| formula | space group | theory | remark | result | lab value |
|---|---|---|---|---|---|
| EuInCl3 | Cmcm | r2SCAN+rVV10 | - | compression modulus 24 GPa | - |
| Hf1 O48 Sb1 Sc7 W11 | P1 | r²SCAN | - | volume per atom 18 Å^3/atom | - |
| Be1 K2 S4 Si1 | C2 | r²SCAN | - | compression modulus 21 GPa | - |
| Hg1 Pd1 Zr1 | Pnma | r²SCAN | - | rigidity modulus 42 GPa; Young's modulus E 115 GPa | - |
| Ni5 O12 Ta3 | R3c | r²SCAN | the magnetic order is undecided | net magnetization 0.5 μB per atom | - |
| KSc2Sb2 | I4/mmm | r2SCAN+rVV10 | the magnetic order is undecided | largest local moment 0.31 μB; saturation magnetic polarisation Js 0.00 T; Fermi-level spin polarization magnitude 0.00 %; energy change from FM to the most stable non-FM ordering -1 meV per magnetic atom | - |
| Pt2AuCrO6 | C2/m | r2SCAN+U | - | volume per atom 15 Å^3/atom | - |
| LaAs | F-43m | r2SCANh | - | volume per atom 39 Å^3/atom | LaAs (Fm-3m): volume = 29.09 Å³/atom (diffraction) |